Simulation summary

At the HSE06 level, tetragonal intermetallic La₂Ni₂Ga (P4/mbm, #127) shows a density of states within about 0.4 eV of the Fermi level of 0.536 states/eV per atom.

At the GGA-PBEsol level, tetragonal Hf₃Ge₂ (hafnium germanide) (P4/mbm, #127) shows a density of states within about 0.4 eV of the Fermi level of 0.650 states/eV per atom.

At the HSE06 level, a titanium atom occupying a vanadium lattice site (next to 1 Al, 7 Cr and 6 V) in monoclinic intermetallic V₆Cr₅Al (C2/m, #12) (substituted fraction x = 1/12) (remark: doubtful: the cells may differ in a second way, such as a distortion that only some of them made, so their differences needn't come from the stated change) shows a density of states within about 0.4 eV of the Fermi level of 0.537 states/eV per atom.

At the r²SCAN level, monoclinic NaTi₇Al₄N₄ (sodium titanium aluminum nitride) (Pm, #6) (short dopant–dopant distance) shows a density of states within about 0.4 eV of the Fermi level of 0.449 states/eV per atom.

At the optB88-vdW level, the neutral tin vacancy in trigonal intermetallic La₃IrNi₂Sn₃ (P31m, #157) (periodic cell with 27 atoms) shows a density of states within about 0.4 eV of the Fermi level of 0.597 states/eV per atom.

At the HSE06 level, the neutral ruthenium vacancy (site 3 of 3) in monoclinic intermetallic TaRu₃ (C2/m, #12) (periodic cell with 32 atoms) shows a density of states within about 0.4 eV of the Fermi level of 0.787 states/eV per atom.

At the SOGGA11 level, trigonal W₃ReS₇Se (P3m1, #156) shows a density of states within about 0.4 eV of the Fermi level of 0.217 states/eV per atom.

At the HSEsol level, cubic Zr₃TaN (zirconium tantalum nitride) (Pm3̄m, #221) shows a density of states within about 0.4 eV of the Fermi level of 0.494 states/eV per atom.

In the lab, Sr2MnGaO5 (Ima2) shows an ordered moment of 3.16 μB (for Mn, neutron powder diffraction). According to r²SCAN, Sr2MnGaO5 (Ima2) has a density of states within about 0.4 eV of the Fermi level of 0.066 states/eV per atom, a spin polarisation near the Fermi level of 99.98 % and a largest spin moment on one atom of 3.475 μB.

At the HSE06 level, Ti6V7 (R-3m) shows a density of states within about 0.4 eV of the Fermi level of 1.401 states/eV per atom.

At the r²SCAN level, monoclinic intermetallic WNi₂Pt₄Cu₅ (Cm, #8) shows a density of states within about 0.4 eV of the Fermi level of 0.524 states/eV per atom and an energy of mixing from WPt6Cu5 and WNi6Cu5 in the Cmmm structure of -8.417 meV/atom.

According to GGA-PBEsol, cubic Lu₆Al₂N (lutetium aluminum nitride) (Fm3̄m, #225) has a density of states within about 0.4 eV of the Fermi level of 0.703 states/eV per atom, a shear modulus (Hill average) of 51.59 GPa, a Young's modulus (Hill average) of 125.7 GPa, an elastic constant C11 of 131.5 GPa, an elastic constant C12 of 45.99 GPa and an elastic constant C44 of 58.50 GPa.

At the r²SCAN level, ZrS (P4/nmm) shows a density of states within about 0.4 eV of the Fermi level of 0.586 states/eV per atom.

According to GGA-PBEsol, B1 cobalt monocarbide has a density of states within about 0.4 eV of the Fermi level of 0.827 states/eV per atom, a shear modulus (Hill average) of 76.80 GPa, a Young's modulus (Hill average) of 214.3 GPa, an elastic constant C11 of 621.4 GPa, an elastic constant C12 of 202.3 GPa and an elastic constant C44 of 33.10 GPa.

According to r²SCAN, a nitrogen atom occupying a carbon lattice site (site 3 of 4) in tetragonal ZrTi₅C₆ (zirconium titanium carbide) (P4/mmm, #123) (substituted fraction x = 1/24) has a density of states within about 0.4 eV of the Fermi level of 0.145 states/eV per atom.

According to LDA, a neutral Zn-on-In antisite in ZnIn2 (Fm-3m) (24-atom cell) (remark: doubtful) has a density of states within about 0.4 eV of the Fermi level of 0.348 states/eV per atom.

According to r²SCAN, WMo3Ru12 (P-6m2) has a density of states within about 0.4 eV of the Fermi level of 0.969 states/eV per atom.

According to r²SCAN, rhombohedral Hf₂GaN (hafnium gallium nitride) (R3̄m, #166) has a density of states within about 0.4 eV of the Fermi level of 0.327 states/eV per atom.

According to HSE06, cubic intermetallic Y₂ZnIn (Fm3̄m, #225) has a density of states within about 0.4 eV of the Fermi level of 0.519 states/eV per atom.

At the r²SCAN level, a neutral Zr-on-Ga antisite in Zr4GaSnN2 (P-6m2) (32-atom cell) shows a density of states within about 0.4 eV of the Fermi level of 0.445 states/eV per atom.

According to r²SCAN, trigonal InAl₅N₅As (P3m1, #156) has a density of states within about 0.4 eV of the Fermi level of 0.088 states/eV per atom.

At the r²SCAN level, orthorhombic nickel bismuthide (Cmcm, #63) shows a density of states within about 0.4 eV of the Fermi level of 0.617 states/eV per atom.

At the GGA-PBEsol level, a titanium atom occupying an yttrium lattice site in tetragonal Y₂Pt₉Sb (yttrium platinum antimonide) (P4/mmm, #123) (substituted fraction x = 1/4) shows a density of states within about 0.4 eV of the Fermi level of 0.460 states/eV per atom.

At the MS-PBEl level, the neutral sulfur vacancy in trigonal La₃Sb₂S (P3̄m1, #164) (periodic cell with 24 atoms) shows a density of states within about 0.4 eV of the Fermi level of 0.447 states/eV per atom.